Simulation summary

B₃N₂P [I4̄m2, No. 119], (110) plane strained biaxially by +0.75% / r²SCAN / volume: 7.8 Å³/atom
In₃Al₂AsN₂P₂ [Cm, No. 8] / HSE06 / volume: 19.1 Å³/atom
CsCl-type iron monoaluminide / HSE06 (remark: doubtful: the run may have ended in a false, metastable or unconverged electronic or spin state) / volume: 11.4 Å³/atom [experiment: volume 12.32 Å³/atom (diffraction)]
BeCu2Br4 [I-42m] / HSE06 / volume: 24.8 Å³/atom
Rh7Ga [Fm-3m] / mBEEF / volume: 13.5 Å³/atom
AgRb₂GaF₆ [P3̄m1, No. 164] / PET-MAD-S 1.6 (machine-learned potential) / volume: 18.5 Å³/atom
Rb₂LaScS₄ [P3̄m1, No. 164] / PBEsol / volume: 26.6 Å³/atom
C54 RuAl₂, (100) plane strained biaxially by +0.5% / HSEsol / volume: 13.5 Å³/atom